DFT results

Sc5Pd (C2/m) was studied in PBEsol, where its volume per atom equals 21.5 Å³ per atom.
Within PBEsol, InCu2BTeSe3 (P1) is found to have an isotropic aggregate VP of 4.312 km s⁻¹, a polycrystalline shear wave velocity of 2.224 km s⁻¹ and a Debye temperature (elastic) of 267.3 K.
Within HSE06, Cd3Mg2S4Te (R3m) is found to have a calculated direct gap Eg,dir of 1.276 eV and a hole effective mass (harmonic mean over directions) of 0.465 m₀.
Within AM05, Ga5N3Sb2 (R3m) (remark: doubtful: it includes the strain energy of another functional's geometry) is found to have a formation enthalpy of -0.26 eV atom⁻¹.
HgTl2SiSe4 (I-42m) (ε_biax = -1.5% in the (100) plane) was studied in HSE06, where its calculated bandgap equals 1.39 eV.
Within r2SCAN, Sn5GeSi4C2 (Cm) is found to have a smallest first-neighbour distance of germanium of 2.139 Å and a largest Ge–ligand distance in the first coordination shell of 2.148 Å.
Within AM05, ThCs2Rb2O4 (C2/m) is found to have an electron band mass of 0.51 m₀.
Within LDA, GaAgSe2 (R-3m) is found to have a formation enthalpy of -0.30 eV atom⁻¹. In the lab, GaAgSe2 (I-42d) shows a formation enthalpy of -239.4 kJ/mol (298 K, EMF).
PbFeMn2 (F-43m) was studied in PET-OMat-S (machine-learned potential) (remark: not the ground state), where its formation enthalpy equals 0.48 eV atom⁻¹.
Within r2SCAN+D3(BJ), TiSiC2 (R3m) (ε_biax = +2% in the (0001) plane) is found to have an elastic strain energy of 11.83 meV atom⁻¹ and a direction-averaged in-plane stress σip (positive for tension) of 7.922 GPa.
ordered Sn0.125Ge0.875 (Pmm2) was studied in optB88-vdW (remark: doubtful: it includes the strain energy of another functional's geometry), where its formation enthalpy equals 0.03 eV atom⁻¹.
Within HSE06, In3AlAsSb3 (Pmm2) is found to have a volume per atom of 31.7 Å³ per atom.
BiFrBr6 (R-3) was studied in SOGGA, where its formation enthalpy equals -0.83 eV atom⁻¹.
Within r2SCAN, Ge4SnS3Se2 (Imm2) (remark: doubtful: it relaxed to a cell whose proportions differ from the given one's by over 8%) is found to have a volume per atom of 23.0 Å³ per atom.
Within PBEsol, Mg2Si3GeO10 (P-1) is found to have a min. optical phonon freq. at Γ (imag. as negative) of 152.8 cm⁻¹, an average electronic part of the relative permittivity of 3.181 and a directionally averaged long-wavelength refractive index of 1.784.
LaIrPt (P-6m2) (on the lattice of LaIrNi) was studied in HSE06, where its density of states N(E) averaged over approximately EF ± 0.2 eV equals 0.354 states/eV per atom and its average vF equals 3.218 10⁵ m/s.
Within PET-OMat-S+D3(BJ) (machine-learned potential), AlS (P6_3/mmc) (remark: without LO-TO splitting) is found to have a maximum zone-center phonon frequency (no LO-TO splitting) of 498 cm⁻¹.
CaRhO6I (P312) was studied in PBEsol, where its formation enthalpy equals -1.28 eV atom⁻¹.
Within HSE06, Ruddlesden–Popper Ta2SrK2O7 (at 6 GPa) is found to have a calculated bandgap of 3.57 eV. Experimentally, Ta2SrK2O7 (I4/mmm) has an optical gap of 3.8 eV (roughly, at an unstated temperature, by diffuse reflectance, on a powder).
Within PET-OMat-S (machine-learned potential), HgPbSSe (P3m1) is found to have an elastic stiffness c44 of 14.34 GPa, a Voigt-Reuss-Hill Poisson ratio ν_VRH of 0.341, an isotropic aggregate VP of 2.853 km s⁻¹, a polycrystalline shear wave velocity of 1.402 km s⁻¹ and a Debye temperature (elastic) of 151.7 K.
Within SevenNet-0 (machine-learned potential), Y5SbAs4 (Immm) is found to have a GH of 31.03 GPa, a VRH-averaged elastic modulus E of 81.05 GPa, a Voigt-Reuss-Hill Poisson ratio ν_VRH of 0.306, an isotropic aggregate VP of 4.475 km s⁻¹, a polycrystalline shear wave velocity of 2.367 km s⁻¹ and a Debye temperature (elastic) of 266.0 K.
InAlOs2O8 (P-1) was studied in PBEsol, where its volume per atom equals 10.7 Å³ per atom.
Within r2SCAN+D3(BJ), Bi4SSeTe4 (Cm) is found to have a mean separation ⟨d⟩ between bismuth and its 6 closest neighbors of 3.089 Å.
Within LMBJ, TiSi3C4 (P3m1) is found to have a calculated bandgap of 1.58 eV.
Within r2SCAN, NaTaF6 (Fm-3m) is found to have a formation enthalpy of -3.47 eV atom⁻¹.
Ga3Rh6ZrHf2 (Immm) was studied in SG4, where its density of states N(E) averaged over approximately EF ± 0.4 eV equals 0.296 states/eV per atom and its mixing enthalpy with respect to I4/mmm HfRh2Ga and I4/mmm ZrRh2Ga equals -0.193 meV atom⁻¹.
Within r2SCAN, body-centered cubic Al is found to have a calculated bandgap of 0.00 eV. When Al (phase not stated) is measured, the band gap is 0 eV (a metal, no gap).
GaNi2V (P4/mmm) was studied in AM05, where its density of states N(E) averaged over approximately EF ± 0.2 eV equals 0.961 states/eV per atom and its average vF equals 3.103 10⁵ m/s.
Within MACE-MPA-0 (machine-learned potential), Cu2CaSe2 (P-3m1) is found to have an elastic stiffness c11 of 109.3 GPa, an elastic stiffness c12 of 44.84 GPa, an elastic stiffness c13 of 34.92 GPa, an elastic stiffness c33 of 110.4 GPa and an elastic stiffness c44 of -2.22 GPa.
Within PBEsol, GeSi2 (Imma) (-3% biaxial strain in the (001) plane) is found to have an elastic strain energy of 19.60 meV atom⁻¹ and a direction-averaged in-plane stress σip (positive for tension) of -5.199 GPa.
MnMo2V (F-43m) was studied in r2SCAN, where its density ρ equals 9.008 g cm⁻³, its average distance from each atom to its closest neighbor equals 2.612 Å, its a-axis length equals 6.033 Å and its average V-site bond length (8 nearest neighbors) equals 2.612 Å.
AgRhCa (Imma) was studied in MACE-MPA-0 (machine-learned potential), where its formation enthalpy equals -0.33 eV atom⁻¹.